{"formula": "Ge4C", "sg": "C2/m", "xc": "AM05", "remark": "doubtful: it includes the strain energy of another functional's geometry", "E_form [eV per atom]": 0.40}
{"formula": "CaPb2Te3", "sg": "Immm", "xc": "vdW-DF3-opt1", "remark": "doubtful: it includes the strain energy of another functional's geometry", "E_form [eV per atom]": -0.82}
{"formula": "CaLa", "sg": "P4/nmm", "xc": "MS-B86bl", "remark": "doubtful: it includes the strain energy of another functional's geometry", "E_form [eV per atom]": 0.03}
{"formula": "CsTiSeS2", "sg": "P-1", "xc": "GGA-PBEsol", "E_form [eV per atom]": -1.26}
{"formula": "ordered CdSe0.8Te0.2", "sg": "I-4", "xc": "GGA-PBEsol", "E_form [eV per atom]": -0.53}
{"formula": "GaAlAsSb", "sg": "Pmc2_1", "xc": "HSE", "E_form [eV per atom]": -0.37}
{"formula": "Cd4O2TeSe", "sg": "I-4", "xc": "GGA-PBEsol", "E_form [eV per atom]": -0.69}
{"formula": "ordered MoSe0.5Te1.5", "sg": "Pm", "case": "atomically thin sheet, 1 layer", "xc": "r2SCAN+D3(BJ)", "E_form [eV per atom]": -0.30}
{"formula": "CaCdI4", "sg": "C2/m", "xc": "rVV10", "E_form [eV per atom]": -1.44}
{"formula": "Nb4Pt", "sg": "Fmmm", "xc": "GGA-PBEsol", "E_form [eV per atom]": -0.23}
{"formula": "Ga2Al2PSb3", "sg": "Cm", "xc": "GGA-PBEsol", "E_form [eV per atom]": -0.16}
{"formula": "ZrRhCuIn", "sg": "F-43m", "xc": "PET-OMAD-S (machine-learned potential)", "E_form [eV per atom]": -0.48}
{"formula": "indium(II) telluride", "sg": "Pnnm", "xc": "rMS-RPBEl", "E_form [eV per atom]": -0.26, "experiment": "InTe (I4/mcm): formation enthalpy -71.2 kJ/mol (298.15 K, direct synthesis in a calorimetric bomb)"}
{"formula": "ScPdGa", "sg": "P-6m2", "xc": "HSE", "remark": "doubtful: it includes the strain energy of another functional's geometry", "E_form [eV per atom]": -0.95}
{"formula": "TiFe2Co5", "sg": "I4/mmm", "xc": "GGA-PBEsol", "E_form [eV per atom]": -0.10}
{"formula": "Mg2Hg2SeTe3", "sg": "Pm", "xc": "WC", "remark": "doubtful: it includes the strain energy of another functional's geometry", "E_form [eV per atom]": -0.50}
{"formula": "KNa2Au3As2", "sg": "R-3m", "xc": "SG4", "E_form [eV per atom]": -0.36}
{"formula": "La4FeOsRh2Si8", "sg": "Cm", "xc": "MS1", "remark": "doubtful: it includes the strain energy of another functional's geometry", "E_form [eV per atom]": -0.72}
{"formula": "Ti5SbP2", "sg": "I4/mcm", "xc": "GGA-PBEsol", "E_form [eV per atom]": -1.07}
{"formula": "Al8C2S7O", "sg": "Cm", "xc": "MACE-MPA-0 (machine-learned potential)", "E_form [eV per atom]": -0.90}
{"formula": "Au8Sn", "sg": "I4/mmm", "xc": "HSE", "remark": "doubtful: it includes the strain energy of another functional's geometry", "E_form [eV per atom]": -0.01}
{"formula": "La6C2N", "sg": "C2/m", "xc": "vdW-DF-C09", "remark": "doubtful: it includes the strain energy of another functional's geometry", "E_form [eV per atom]": -0.47}
{"formula": "V5RhPt4", "sg": "P4/mmm", "xc": "HSE", "remark": "doubtful: it includes the strain energy of another functional's geometry", "E_form [eV per atom]": -0.63}
{"formula": "Co3CuNi", "sg": "Cm", "xc": "r2SCAN+rVV10", "E_form [eV per atom]": 0.06}